First-principles data

DFT (PBE) run on FeF₂ (P31m) finished: enthalpy of formation = -1.84 eV/atom [experimental value: FeF2 (P42/mnm): formation enthalpy = -711.3 kJ/mol, or -2.457 eV/atom (298 K)]
HSE06 hybrid DFT run on Rb2SbCl6 (Fm-3m) finished: theoretical E_g = 0.00 eV
r2SCAN meta-GGA run on LuTl₂LiCl₆ (Fm3̄m) finished: average volume per atom = 26.3 Å³/atom
r2SCAN+D3 run on Cd4GaSbTe4 (R3m) finished: decomposition energy (negative if stable) = 30 meV per atom
r2SCAN+rVV10 run on RhSr₂H₅ (I4mm) finished: average volume per atom = 13.5 Å³/atom
r2SCAN meta-GGA run on cubic perovskite SrFeO3 (Pm-3m) finished: maximum on-site magnetic moment = 3.17 Bohr magnetons, magnetic polarization J = 0.81 T, unsigned degree of spin polarisation at E_F = 10 % [experimental value: ordered moment = 2.7 μB (cubic perovskite, for Fe, 77 K, stoichiometric, helical order), saturation moment per atom = 0.7 μB (in a saturating field, 4 K, pulsed-field magnetization along [111])]
HSE06 hybrid DFT run on wurtzite MnSe finished: theoretical E_g = 3.33 eV [experimental value: MnSe (P63mc): band gap = 3.5 eV (nanostructure, optical gap)]
r2SCAN+U run on Mn₅KO₁₀ (P2₁/c) finished: shear modulus G = 21.5 GPa, tensile modulus = 54 GPa